formula, symmetry, case, method, remark, result, experiment
ZrTiSe2Te2, -, two-dimensional crystal, AM05, -, "near-Fermi-level density of states (DOS, window half-width ≈ 0.4 eV) 0.372 states/eV per atom", -
Zr3Te, "P4/mmm, No. 123", -, r2SCAN+SOC, -, "near-Fermi-level density of states (DOS, window half-width ≈ 0.4 eV) 0.833 states/eV per atom", -
ZrTiCu2Si4, P4mm, -, r2SCAN+SOC, -, "near-Fermi-level density of states (DOS, window half-width ≈ 0.4 eV) 0.386 states/eV per atom", -
Pd5Sn, R32, "neutral H interstitial, 24-atom cell", HSE06, -, "near-Fermi-level density of states (DOS, window half-width ≈ 0.4 eV) 0.398 states/eV per atom", -
CrSnO2, P63/mmc, -, vdW-DF2, doubtful, "near-Fermi-level density of states (DOS, window half-width ≈ 0.4 eV) 0.165 states/eV per atom", -
MoCo2Al, Fm-3m, -, BEEF-vdW, -, "near-Fermi-level density of states (DOS, window half-width ≈ 0.4 eV) 0.831 states/eV per atom; spin polarisation of the electronic states near the Fermi level 26.53 %; maximum site-projected spin moment 1.209 Bohr magnetons", -
La8SnSb3Te4, "R-3m, No. 166", "neutral Sb_Te (site 1 of 2), 32 atoms per supercell", LDA, -, "near-Fermi-level density of states (DOS, window half-width ≈ 0.4 eV) 0.344 states/eV per atom", -
Ni5Pd3Au6Al2, "C2, No. 5", -, PBEsol, "doubtful: the average over energy may be far from the value at the Fermi level itself, and can even change the other way", "near-Fermi-level density of states (DOS, window half-width ≈ 0.4 eV) 0.728 states/eV per atom", -
Pd8TeSe, C2, -, HSE06, -, "near-Fermi-level density of states (DOS, window half-width ≈ 0.4 eV) 0.488 states/eV per atom", -
ScPdCuSn, F-43m, -, r2SCAN+D3(BJ), -, "near-Fermi-level density of states (DOS, window half-width ≈ 0.4 eV) 0.332 states/eV per atom", -
Hf3Ti2W3C4, "P3m1, No. 156", "neutral V_W (site 3 of 3), 48 atoms per supercell", optPBE-vdW, -, "near-Fermi-level density of states (DOS, window half-width ≈ 0.4 eV) 0.744 states/eV per atom", -
Sc2HfB6, "P6/mmm, No. 191", -, AM05, -, "near-Fermi-level density of states (DOS, window half-width ≈ 0.4 eV) 0.248 states/eV per atom", -
HfTiN2, P-3m1, "Ta substituting for Hf (site 2 of 2), 16.7% Ta", LDA, -, "near-Fermi-level density of states (DOS, window half-width ≈ 0.4 eV) 0.376 states/eV per atom", -
MgRh2Al, "Fm-3m, No. 225", -, HSE06, -, "near-Fermi-level density of states (DOS, window half-width ≈ 0.4 eV) 0.235 states/eV per atom", -
BaFe2Al9, "P6/mmm, No. 191", "neutral V_Fe, 24 atoms per supercell", PBEsol, -, "near-Fermi-level density of states (DOS, window half-width ≈ 0.4 eV) 0.421 states/eV per atom", -
FePtCu2, I-4m2, "neutral Pt-on-Cu antisite (site 1 of 2), 32-atom cell", r2SCAN+rVV10, -, "near-Fermi-level density of states (DOS, window half-width ≈ 0.4 eV) 0.545 states/eV per atom; spin polarisation of the electronic states near the Fermi level -51.64 %; maximum site-projected spin moment 3.344 Bohr magnetons", -
Zr8C3N4, C2/m, "neutral C-on-N antisite (site 3 of 3), 30-atom cell", r2SCAN+SOC, -, "near-Fermi-level density of states (DOS, window half-width ≈ 0.4 eV) 0.230 states/eV per atom", -
PdCu7, Fm-3m, "Ag substituting for Pd, 1 in 4", HSE06, -, "near-Fermi-level density of states (DOS, window half-width ≈ 0.4 eV) 0.201 states/eV per atom", -
Ti4Co7Ge6, "Im-3m, No. 229", "Bi_Ge, 1/12 substitution", r²SCAN, -, "near-Fermi-level density of states (DOS, window half-width ≈ 0.4 eV) 0.776 states/eV per atom", -
Sc9Al3O2, "P-3m1, No. 164", -, r²SCAN, -, "near-Fermi-level density of states (DOS, window half-width ≈ 0.4 eV) 0.849 states/eV per atom; shear modulus (VRH average) 54.29 GPa; E_Hill 136.0 GPa; elastic stiffness c11 174.3 GPa; elastic stiffness c12 53.28 GPa; elastic stiffness c13 47.45 GPa", -
Ag4Zn3, "Cmmm, No. 65", "neutral V_Ag (15-fold site), 28 atoms per supercell", HSE06, -, "near-Fermi-level density of states (DOS, window half-width ≈ 0.4 eV) 0.282 states/eV per atom", -
MgScAu2, P63/mmc, "neutral Au vacancy, 32-atom cell", v2-sregTM, -, "near-Fermi-level density of states (DOS, window half-width ≈ 0.4 eV) 0.581 states/eV per atom", -
SrCr2As2, "I4/mmm, No. 139", -, BLYP, not the ground state, "near-Fermi-level density of states (DOS, window half-width ≈ 0.4 eV) 0.783 states/eV per atom; spin polarisation of the electronic states near the Fermi level -8.51 %; maximum site-projected spin moment 2.297 Bohr magnetons", "ordered moment = 1.9 μB (for Cr, give or take 0.1, at 12 K, by neutron diffraction, on a polycrystal)"
Rh3Pt5, "I4/mmm, No. 139", -, optB86b-vdW, -, "near-Fermi-level density of states (DOS, window half-width ≈ 0.4 eV) 1.609 states/eV per atom", -